Simulation summary

crystal	symmetry	case	method	remark	result	measured
tetragonal Ga2Te5	I4/m, #87	-	DFT (r2SCAN)	-	theoretical width of the largest electronic gap close to EF 1.368 eV; theoretical highest occupied to lowest unoccupied eigenvalue gap 1.368 eV	Ga2Te5 (I4/m): smallest direct gap 1.36 eV (film, optical absorption corrected for scattering)
LiLa2FeO6	R-3	Bi substituting for Li, 1 in 4	r2SCAN+rVV10	not the ground state	theoretical width of the largest electronic gap close to EF 0.732 eV; theoretical highest occupied to lowest unoccupied eigenvalue gap 0.000 eV	-
monoclinic Y2ScAlO6	P2_1/c, #14	substitutional Lu impurity at the Y site, sublattice concentration 1/8	hybrid DFT (HSE06)	-	theoretical width of the largest electronic gap close to EF 6.357 eV; theoretical highest occupied to lowest unoccupied eigenvalue gap 6.357 eV	-
monoclinic CdIn4Sb4Se	Cm, #8	-	PBE0	-	theoretical width of the largest electronic gap close to EF 0.940 eV; theoretical highest occupied to lowest unoccupied eigenvalue gap 0.940 eV	-
orthorhombic CrAsSe	Pca2_1, #29	neutral Se on the Cr site, 24-atom supercell	MN12-SX	-	theoretical width of the largest electronic gap close to EF 0.816 eV; theoretical highest occupied to lowest unoccupied eigenvalue gap 0.000 eV; net magnetic moment of the simulation cell (spin only) 20 Bohr magnetons; maximum atom-resolved spin moment 3.343 Bohr magnetons	-
orthorhombic GeSe2	Fdd2, #43	substitutional Sc impurity at the Ge site (site 1 of 2), sublattice concentration 1/12	r2SCAN+rVV10	-	theoretical width of the largest electronic gap close to EF 1.100 eV; theoretical highest occupied to lowest unoccupied eigenvalue gap 0.000 eV	undoped GeSe2 (amorphous, glass): optical gap 2.24 eV (approximate)
CdZnO2	Cmmm	Sb substituting for Cd, 1 in 8	hybrid DFT (HSE06)	-	theoretical width of the largest electronic gap close to EF 1.983 eV; theoretical highest occupied to lowest unoccupied eigenvalue gap 0.000 eV	-
antiperovskite Rb3AuO	Pm-3m, #221	substitutional N impurity at the O site, sublattice concentration 1/7	hybrid DFT (HSE06)	-	theoretical width of the largest electronic gap close to EF 0.474 eV; theoretical highest occupied to lowest unoccupied eigenvalue gap 0.474 eV; net magnetic moment of the simulation cell (spin only) 1 Bohr magnetons; maximum atom-resolved spin moment 0.970 Bohr magnetons	-
rhombohedral Y6MoO12	R-3, #148	substitutional S impurity at the O site (next to 4 Y), sublattice concentration 1/36	hybrid DFT (HSE06)	doubtful: the cell isn't fully relaxed	theoretical width of the largest electronic gap close to EF 2.946 eV; theoretical highest occupied to lowest unoccupied eigenvalue gap 2.946 eV	-
rhombohedral Zn3Al2S5Se	R3, #146	neutral Se on the S site (site 1 of 3), 33-atom supercell	hybrid DFT (HSE06)	-	theoretical width of the largest electronic gap close to EF 3.505 eV; theoretical highest occupied to lowest unoccupied eigenvalue gap 3.505 eV	-
monoclinic Y2VO5	C2/c, #15	substitutional P impurity at the vanadium site, sublattice concentration 1/4	DFT (PBEsol)	-	theoretical width of the largest electronic gap close to EF 3.153 eV; theoretical highest occupied to lowest unoccupied eigenvalue gap 0.000 eV	-
monoclinic Mg2HfZrN4	P2/m, #10	substitutional Bi impurity at the Zr site, sublattice concentration 1/4	DFT (PBEsol)	-	theoretical width of the largest electronic gap close to EF 0.230 eV; theoretical highest occupied to lowest unoccupied eigenvalue gap 0.000 eV	-
monoclinic YWN3	Pm, #6	substitutional C impurity at the N site (site 2 of 3), sublattice concentration 1/21	hybrid DFT (HSE06)	-	theoretical width of the largest electronic gap close to EF 1.541 eV; theoretical highest occupied to lowest unoccupied eigenvalue gap 1.541 eV; net magnetic moment of the simulation cell (spin only) 1 Bohr magnetons; maximum atom-resolved spin moment 0.366 Bohr magnetons	-
Mg2Nb2O7	P-1	neutral Nb interstitial, 44-atom cell	AM05	-	theoretical width of the largest electronic gap close to EF 1.934 eV; theoretical highest occupied to lowest unoccupied eigenvalue gap 0.200 eV	-
C40 CrSi2	-	-	LDA (VWN)	-	theoretical width of the largest electronic gap close to EF 0.308 eV; theoretical highest occupied to lowest unoccupied eigenvalue gap 0.308 eV	band gap 0.35 eV (C40, single crystal)
tetragonal KNaLi2S2	P4mm, #99	-	hybrid DFT (HSE06)	-	theoretical width of the largest electronic gap close to EF 3.745 eV; theoretical highest occupied to lowest unoccupied eigenvalue gap 3.745 eV	-
trigonal K2BaMnV2O8	P-3m1, #164	neutral O vacancy (2-fold site), 28-atom supercell	HISS	-	theoretical width of the largest electronic gap close to EF 2.398 eV; theoretical highest occupied to lowest unoccupied eigenvalue gap 2.398 eV; net magnetic moment of the simulation cell (spin only) 10 Bohr magnetons; maximum atom-resolved spin moment 4.418 Bohr magnetons	-
orthorhombic CaMg2S3	Immm, #71	neutral Ca vacancy, 30-atom supercell	hybrid DFT (HSE06)	doubtful: the k-mesh, or the interpolation on it, may be too coarse	theoretical width of the largest electronic gap close to EF 4.063 eV; net magnetic moment of the simulation cell (spin only) 0.250 Bohr magnetons; maximum atom-resolved spin moment 0.031 Bohr magnetons	-
monoclinic Cd3ZnSSe3	Pm, #6	substitutional Au impurity at the Cd site (site 1 of 3), sublattice concentration 1/12	hybrid DFT (HSE06)	-	theoretical width of the largest electronic gap close to EF 1.194 eV; theoretical highest occupied to lowest unoccupied eigenvalue gap 0.000 eV	-
Cd8S3Se3Te2	Pm	neutral H interstitial, 32-atom cell	DFT (r2SCAN)	-	theoretical width of the largest electronic gap close to EF 0.911 eV; theoretical highest occupied to lowest unoccupied eigenvalue gap 0.000 eV	-
monoclinic KLaTi2O6	C2/m, #12	substitutional N impurity at the O site (4-fold site), sublattice concentration 1/18	DFT (r2SCAN)	-	theoretical width of the largest electronic gap close to EF 1.942 eV; theoretical highest occupied to lowest unoccupied eigenvalue gap 1.423 eV	-
monoclinic Y4Sc2O9	C2/m, #12	neutral O vacancy (next to 3 Sc and 1 Y), 30-atom supercell	DD-r2SCANH	-	theoretical width of the largest electronic gap close to EF 3.234 eV; theoretical highest occupied to lowest unoccupied eigenvalue gap 2.953 eV	-
Ta2VO6	P42/mnm	Sc substituting for V, 1 in 4	hybrid DFT (HSE06)	not the ground state	theoretical width of the largest electronic gap close to EF 1.013 eV; theoretical highest occupied to lowest unoccupied eigenvalue gap 0.000 eV; maximum atom-resolved spin moment 2.563 Bohr magnetons	-
monoclinic Zn2SeMoO7	P2_1, #4	substitutional As impurity at the O site (site 6 of 7), sublattice concentration 1/28	hybrid DFT (HSE06)	-	theoretical width of the largest electronic gap close to EF 1.901 eV; theoretical highest occupied to lowest unoccupied eigenvalue gap 1.901 eV; net magnetic moment of the simulation cell (spin only) 1 Bohr magnetons; maximum atom-resolved spin moment 0.415 Bohr magnetons	-
monoclinic Rb2MoO2S2	C2/c, #15	substitutional vanadium impurity at the Mo site, sublattice concentration 1/4	SCAN0	doubtful	theoretical width of the largest electronic gap close to EF 2.640 eV	-
BaSrZnAs2	Cmc21	-	hybrid DFT (HSE06)	-	theoretical width of the largest electronic gap close to EF 1.108 eV; theoretical highest occupied to lowest unoccupied eigenvalue gap 1.108 eV	-
monoclinic Mg2Cd4SSe5	Pm, #6	neutral Se vacancy (site 3 of 5), 48-atom supercell	hybrid DFT (HSE06)	doubtful	theoretical width of the largest electronic gap close to EF 2.207 eV; theoretical highest occupied to lowest unoccupied eigenvalue gap 2.207 eV	-
CuB2C8N8	-	freestanding sheet	DFT (r2SCAN)	doubtful	theoretical width of the largest electronic gap close to EF 2.851 eV	-
SnS2	C2/m	P substituting for S, 1 in 24	rVV10	-	theoretical width of the largest electronic gap close to EF 0.849 eV; theoretical highest occupied to lowest unoccupied eigenvalue gap 0.849 eV	SnS2 (P-3m1): band gap 2.1 eV (n-type)
tetragonal MgGa2SnN4	I-42m, #121	substitutional Ge impurity at the Sn site, sublattice concentration 1/4	hybrid DFT (HSE06)	-	theoretical width of the largest electronic gap close to EF 2.647 eV; theoretical highest occupied to lowest unoccupied eigenvalue gap 2.647 eV	-
monoclinic MgCd2ZnO4	C2/m, #12	substitutional Cu impurity at the Cd site, sublattice concentration 1/8	hybrid DFT (HSE06)	-	theoretical width of the largest electronic gap close to EF 2.092 eV; theoretical highest occupied to lowest unoccupied eigenvalue gap 2.092 eV; net magnetic moment of the simulation cell (spin only) 1 Bohr magnetons; maximum atom-resolved spin moment 0.745 Bohr magnetons	-
orthorhombic NaCuTiS3	Pnma, #62	substitutional Pt impurity at the Cu site, sublattice concentration 1/8	hybrid DFT (HSE06)	-	theoretical width of the largest electronic gap close to EF 0.360 eV; theoretical highest occupied to lowest unoccupied eigenvalue gap 0.000 eV	-